DFT results

Ge8SSe7 (Cm), -2.25% [010] uniaxial strain; HSE06@PBE; computed VBM–CBM gap 1.31 eV
wurtzite magnesium telluride (P63mc), -3.6% (0001) biaxial strain, out-of-plane dimension fixed; DFT (LDA); computed VBM–CBM gap 2.49 eV; vs expt.: unstrained MgTe (β, wurtzite, P63mc): band gap 3.49 eV (direct)
InGa3As3Sb (Pmm2), lattice parameters set to InGa3P3Sb values; PW91; computed VBM–CBM gap 0.00 eV
GaBNP (P3m1); DFT (PBEsol); computed VBM–CBM gap 0.44 eV
LaCuS2 (P21/c), +2% uniaxial strain along [010]; DFT (PBEsol); computed VBM–CBM gap 1.11 eV
hafnium titanium selenide (HfTi3Se8) (P-43m), lattice parameters set to HfZr3Se8 values; LAK; computed VBM–CBM gap 0.43 eV
LaNbO4 (P-4m2); DFT (PBE); computed VBM–CBM gap 1.38 eV; vs expt.: LaNbO4 (C2/c): optical gap 4.35 eV (from a fit that allows for excitons, at an unstated temperature, by diffuse reflectance, on a powder)
CaS (Fm-3m), on the lattice of CaSe; GW (G0W0 from PBE); computed VBM–CBM gap 4.57 eV; vs expt.: unstrained CaS (Fm-3m): band gap 4.4 eV (indirect)
lanthanum lutetium aluminum oxide (LaLuAl2O6) (I-42m), +3% (001) biaxial strain, out-of-plane dimension fixed; DFT (r2SCAN); computed VBM–CBM gap 4.47 eV
Eu2OTe (R-3m), +0.8% [11-20] uniaxial strain; DFT (PBE); computed VBM–CBM gap 0.00 eV
GeSi7 (P-43m), +1% [111] uniaxial strain; GW (G0W0 from PBE); computed VBM–CBM gap 0.83 eV
chromium tungsten hafnium nitride (CrWHfN3) (P3m1); DFT (PBE) (remark: not the ground state); computed VBM–CBM gap 0.00 eV
ZnSn2GeO4 (Cm), biaxial ε∥ = +1.2%, (100) plane; HSE06@PBE; computed VBM–CBM gap 2.07 eV
VMoN2 (P-3m1), +3% biaxial strain in the (0001) plane; WC; computed VBM–CBM gap 0.00 eV
SnGeTe2 (R-3m); hybrid DFT (HSE06); computed VBM–CBM gap 0.35 eV
WSeTe, nanosheet, +1.2% in-plane biaxial strain; DFT (PBEsol); computed VBM–CBM gap 1.30 eV
RbH8InN4 (P4/n), biaxial ε∥ = +0.75%, (001) plane; PBE0@PBE; computed VBM–CBM gap 4.56 eV
SnSi3S8 (C2), strained +1.8% in shear between [010] and [001]; hybrid DFT (HSE06); computed VBM–CBM gap 3.36 eV
h-BN (P63/mmc), -1% biaxial strain in the (0001) plane; GW (G0W0 from LDA); computed VBM–CBM gap 5.03 eV; vs expt.: unstrained BN (hexagonal, P63/mmc): band gap 6.5 eV (approximate value)
intermetallic Ni3CuAl4 (P4/mmm); DFT (LDA); computed VBM–CBM gap 0.00 eV
intermetallic LaCu2In (Fm-3m), -4.5% [111] uniaxial strain; DFT (LDA); computed VBM–CBM gap 0.00 eV
InAlPSb (Pmm2), lattice parameters set to GaAlPSb values; DFT (PBEsol); computed VBM–CBM gap 0.43 eV
scandium aluminum nitride (Sc2AlN3) (P-3m1), -0.8% [0001] uniaxial strain; DFT (PBEsol); computed VBM–CBM gap 0.23 eV
stannous chloride, nanosheet; HSE06@PBE; computed VBM–CBM gap 3.24 eV